[PW91] VAuZn2 (110) surface in P4/mmm, no. 123, slab thickness = 7.7 Å (remark: doubtful: it includes the strain energy of another functional's geometry): specific surface energy = 1.18 J m⁻²
[PBEsol+U] CrF2 in P2_1/c, no. 14: largest atomic spin magnetic moment = 3.762 μ_B; vs lab value: ordered moment = 3.96 μB (for Cr, 4.2 K)
[RPBE] HfO2, film with its surfaces parallel to the (001) planes, ≈8 Å thick, Hf → Ge substitution at the outermost Hf sites: valence band maximum below the vacuum level = 6.87 eV
[GGA-PBEsol] chalcopyrite ZnSiAs2: calculated band-gap energy = 0.90 eV; vs lab value: band gap = 1.7 eV
[MACE-MPA-0 (machine-learned potential)] Zr2PtZn (110) surface in P4mm, no. 99, slab thickness = 7.1 Å: specific surface energy = 1.27 J m⁻²
[r²SCAN] In7P2As5 in R3m, Ge substituting for As (site 2 of 5), 20% Ge (remark: doubtful): total spin magnetic moment of the cell = 0.157 μ_B, largest atomic spin magnetic moment = 0.048 μ_B
[r2SCAN+D3(BJ)] Hf3S5Se in P3m1, no. 156, neutral Se interstitial, supercell size: 36 atoms (remark: doubtful: the cell, or its vacuum, may be too small for this result): largest host-atom relaxation distance = 1.161 Å
[PBE+D3(BJ)] TaWSSe3 in P3m1, neutral S-on-W antisite, 24-atom cell, from the pure elements: energy of formation = 5.15 eV
[r²SCAN] Hf2CSi (100) surface in Imm2, no. 44, slab thickness = 6.2 Å: E_vac − EF = 3.81 eV
[GGA-PBEsol] TiMoC in P3m1, no. 156: a = 2.988 Å, c = 4.777 Å, density ρ = 7.008 g cm⁻³, mean distance to the closest neighbouring atom = 2.101 Å, minimum atomic pair distance r_min = 2.096 Å
[rev-vdW-DF2] Hf2TaSe6 in P-3m1, Sb substituting for Se (site 2 of 3), 1 in 24: electronic density of states near the Fermi level (within about 0.4 eV) = 0.286 states/eV per atom
[WC] CaF2 in I4/mmm, neutral Ca vacancy, under +1% of biaxial strain in the (001) plane, 24-atom cell, Ca-rich (remark: doubtful: it includes the strain energy of another functional's geometry): energy of formation = 13.69 eV
[r²SCAN] K2PdCl6 (111) surface in Fm-3m, no. 225, slab thickness = 23.0 Å: electron affinity χ = 5.76 eV
[revPBE+D3(BJ)] In3Al2GaSe6, 2D sheet (remark: doubtful): valence band maximum below the vacuum level = 5.97 eV
[PET-OMat-S (machine-learned potential)] Hf2Al3 in Fdd2: ΔEf = -0.43 eV per atom
[GGA-PBEsol] InGaP2 in P3m1, neutral Ga vacancy, 36-atom cell: calculated largest gap near EF = 0.700 eV, calculated energy gap between occupied and unoccupied states = 0.000 eV; vs lab value: InGaP2 (phase not stated): band gap = 1.83 eV (p-type)